Simulation summary

## tetragonal rutile tin(IV) oxide, Pnnm starting model
MACE-MPA-0 (machine-learned potential) results
C44: 86.02 GPa
E − E_rutile: 0.000 meV atom⁻¹
measured: C44 = 103 GPa (single crystal, ultrasonic pulse superposition)

## InAlPSb in P3m1
PET-OMat-S (machine-learned potential) results
C44: 22.18 GPa
ν (Hill average): 0.276
Vickers hardness H_V from an empirical formula: 4.125 GPa
isotropic aggregate V_P: 4.516 km/s
transverse acoustic velocity v_T in polycrystalline form: 2.511 km/s
Debye temperature Θ_D from the average sound velocity: 273.5 K

## PbSi2N4 in I-42d
SevenNet-0 (machine-learned potential) results
C44: 85.59 GPa
ν (Hill average): 0.334
isotropic aggregate V_P: 6.043 km/s
transverse acoustic velocity v_T in polycrystalline form: 3.017 km/s
Debye temperature Θ_D from the average sound velocity: 437.6 K

## ceria (cerium(IV) oxide) in Fm3̄m
PBEsol results
C44: 60.26 GPa
ν (Hill average): 0.316
isotropic aggregate V_P: 6.432 km/s
transverse acoustic velocity v_T in polycrystalline form: 3.333 km/s
Debye temperature Θ_D from the average sound velocity: 471.1 K
measured: C44 = 60 GPa (Brillouin scattering), Poisson's ratio = 0.3 (fluorite), longitudinal speed of sound = 6.357 km/s (cubic fluorite, ceramic, ultrasonic time of flight in Paris-Edinburgh press), transverse speed of sound = 3.39 km/s (cubic fluorite, ceramic, ultrasonic time of flight in Paris-Edinburgh press), Debye temperature = 455 K (polycrystal, calorimetric, T^3 term of the heat capacity below 10 K)

## YIn₂N₃ in P3̄m1
MACE-MPA-0 (machine-learned potential) results
C44: 67.59 GPa
ν (Hill average): 0.274
isotropic aggregate V_P: 5.918 km/s
transverse acoustic velocity v_T in polycrystalline form: 3.301 km/s
Debye temperature Θ_D from the average sound velocity: 457.2 K

## gallium(III) antimonide (GaSb) in P6₃mc, at the lattice parameters of InSb
PET-OMat-S (machine-learned potential) results
C44: 19.34 GPa
ν (Hill average): 0.057
isotropic aggregate V_P: 3.228 km/s
transverse acoustic velocity v_T in polycrystalline form: 2.213 km/s
Debye temperature Θ_D from the average sound velocity: 216.3 K
measured: unstrained GaSb (F-43m): longitudinal speed of sound = 4.26 km/s (298 K), transverse speed of sound = 2.52 km/s; unstrained GaSb (sphalerite, F-43m): Poisson's ratio = 0.3; unstrained GaSb (zincblende, F-43m): Debye temperature = 274 K (200 K, calorimetric)

## VNbN2 in P63/mmc
PET-OMat-S (machine-learned potential) results
C44: 224.0 GPa
ν (Hill average): 0.212
isotropic aggregate V_P: 9.279 km/s
transverse acoustic velocity v_T in polycrystalline form: 5.608 km/s
Debye temperature Θ_D from the average sound velocity: 860.5 K

## Fe5B2Ge in I4/mcm
PET-OMat-S (machine-learned potential) results
C44: 116.9 GPa
ν (Hill average): 0.267
isotropic aggregate V_P: 6.226 km/s
transverse acoustic velocity v_T in polycrystalline form: 3.511 km/s
Debye temperature Θ_D from the average sound velocity: 537.5 K

## BiIn₂GaO₆ in R3
MACE-MPA-0 (machine-learned potential) results
C44: 49.08 GPa
ν (Hill average): 0.326
isotropic aggregate V_P: 5.093 km/s
transverse acoustic velocity v_T in polycrystalline form: 2.587 km/s
Debye temperature Θ_D from the average sound velocity: 366.7 K

## LiBiO₂ in R3̄m
SevenNet-l3i5+D3(BJ) (machine-learned potential) results
remark: doubtful: the cell is unstable against strain in DFT
C44: 25.61 GPa

## Li₆FePb₂ in P6̄2m
MACE-MPA-0 (machine-learned potential) results
C44: 2.09 GPa
ν (Hill average): 0.346

## ordered GeS₀.₅Se₀.₅ in P4/mmm
PET-OMat-S (machine-learned potential) results
C44: 20.81 GPa
ν (Hill average): 0.285
isotropic aggregate V_P: 4.803 km/s
transverse acoustic velocity v_T in polycrystalline form: 2.632 km/s
Debye temperature Θ_D from the average sound velocity: 314.1 K

## ZrCu2Hg in Fm-3m
PBE results
C44: 73.78 GPa
ν (Hill average): 0.325
isotropic aggregate V_P: 4.207 km/s
transverse acoustic velocity v_T in polycrystalline form: 2.140 km/s
Debye temperature Θ_D from the average sound velocity: 280.6 K

## ordered Sc₀.₅Ga₀.₅N in R3̄m
MACE-MPA-0 (machine-learned potential) results
C44: 93.91 GPa

## Cd₂SnSe₃ in P3̄m1, at the lattice parameters of Pb₂SnSe₃
PBE results
C44: 7.05 GPa
ν (Hill average): 0.372
isotropic aggregate V_P: 2.446 km/s
transverse acoustic velocity v_T in polycrystalline form: 1.103 km/s
Debye temperature Θ_D from the average sound velocity: 120.1 K

## RuNiPt₂ in P4/mmm
PET-OMat-S (machine-learned potential) results
C44: 110.2 GPa
ν (Hill average): 0.320
isotropic aggregate V_P: 4.771 km/s
transverse acoustic velocity v_T in polycrystalline form: 2.457 km/s
Debye temperature Θ_D from the average sound velocity: 339.5 K

## LuSc₃AlN₅ in R3m
MACE-MPA-0 (machine-learned potential) results
C44: 140.4 GPa
ν (Hill average): 0.213
isotropic aggregate V_P: 8.151 km/s
transverse acoustic velocity v_T in polycrystalline form: 4.919 km/s
Debye temperature Θ_D from the average sound velocity: 722.3 K

## Ga₂AlSb₃ in P3m1
PBE results
C44: 24.00 GPa

## ordered Sn₁.₅Ge₀.₅C in I4̄m2
PET-MAD-S 1.6 (machine-learned potential) results
C44: 2.29 GPa

## ordered GaP₀.₂As₀.₈ in R3m
GFN1-xTB (tight binding) results
C44: 27.92 GPa
ν (Hill average): 0.274
Vickers hardness H_V from an empirical formula: 4.727 GPa
isotropic aggregate V_P: 4.595 km/s
transverse acoustic velocity v_T in polycrystalline form: 2.564 km/s
Debye temperature Θ_D from the average sound velocity: 295.9 K

## HfAs in Fm3̄m
PBEsol results
C44: 32.44 GPa
ν (Hill average): 0.296
isotropic aggregate V_P: 4.534 km/s
transverse acoustic velocity v_T in polycrystalline form: 2.441 km/s
Debye temperature Θ_D from the average sound velocity: 302.7 K

## InGaAlSb3 in P3m1
PBE results
remark: doubtful
C44: 22.37 GPa
ν (Hill average): 0.267
Vickers hardness H_V from an empirical formula: 3.585 GPa
isotropic aggregate V_P: 3.895 km/s
transverse acoustic velocity v_T in polycrystalline form: 2.195 km/s
Debye temperature Θ_D from the average sound velocity: 228.1 K

## In₂AlN₃ in I4̄m2
MACE-MPA-0 (machine-learned potential) results
C44: 85.02 GPa
ν (Hill average): 0.306
Vickers hardness H_V from an empirical formula: 9.204 GPa
isotropic aggregate V_P: 6.068 km/s
transverse acoustic velocity v_T in polycrystalline form: 3.208 km/s
Debye temperature Θ_D from the average sound velocity: 443.5 K

## InGaAlN₃ in P3m1
PET-MAD-S 1.6 (machine-learned potential) results
C44: 71.84 GPa